Simulation summary

Compound, Space group, Case, Functional, Volume per atom [Å3/atom], measured
tetragonal CaBa5, P4/mmm, -, rMS-RPBEl, 64, -
γ-CuI, -, -, LAK, 29, volume = 29.08 Å³/atom (diffraction)
orthorhombic TaZrLa2Ge2, Immm, -, PET-OMat-S (machine-learned potential), 25, -
NaCuHgSnSe4, I-4, -, SOGGA, 27, -
monoclinic Mo3V2Nb, C2/m, -, HSE, 15, -
rhombohedral BiCdSbTe, R3m, -, HSE, 40, -
Be2Ge2P3Sb, C2, -, PET-OMat-S (machine-learned potential), 20, -
rhombohedral Sn2Si2Ge, R3m, -0.8% uniaxial deformation along [0001], GGA-PBEsol, 26, -
WTiC2, Amm2, -, r²SCAN, 11, -
tetragonal In2BaSe4, I422, -, BEEF-vdW, 33, -
trigonal AlGa2PAs2, P3m1, -, ωB97X, 22, -
cubic AuMoZr2, Fm-3m, "(001) biaxial strain, ε = +2%", HISS, 19, -